Computed values

Sn2S3Se [R-3m] was studied in HSE03, where its calculated band gap equals 1.3 eV. Within optB88-vdW, ordered Mg0.5Zn0.5O(0 1 0) [Pmc21] (5.6 Å film) is found to have a calculated band gap of 2.2 eV. As measured, Mg0.5Zn0.5O (alloy) has a band gap of 4.5 eV (film). hafnium germanate (HfGeO4) [Cmmm] was studied in PET-MAD-S 1.6 (machine-learned potential), where its maximum zone-centre phonon frequency ω_max of the modelled cell equals 827.1 cm⁻¹. A sheet of 2H-WS2 [P63/mmc] (2 layers) was studied in rev-vdW-DF2, where its ionization potential (IP) equals 5.6 eV. When WS2 (R3m) is measured, the ionisation energy is 5.74 eV (film, 1 layer). hcp titanium(11-20) (4.3 Å film) was studied in MACE-MPA-0 (machine-learned potential), where its surface energy γ equals 1.8 J/m^2. In experiments on Ti (P63/mmc), the mean surface energy is 1.7 J/m². Within HSE06@PBE, the (0001) surface of alpha-Ga2O3 [R-3c] (9.0 Å film) is found to have an electron affinity of 3.6 eV. Measurements on Ga2O3 (β) find an electron affinity of 4 eV (bulk). Within DFT-LDA, the (010) surface of FeB4 [Pnnm] (7.9 Å film) is found to have a density of states within about 0.2 eV of the Fermi energy of 0.350 states/eV per atom, a spin polarisation near the Fermi level of -8.85 % and a maximum local spin moment of 0.345 Bohr magnetons. MnSnH3 [Cmcm] was studied in DFT-LDA, where its volume per atom equals 9 A^3/atom.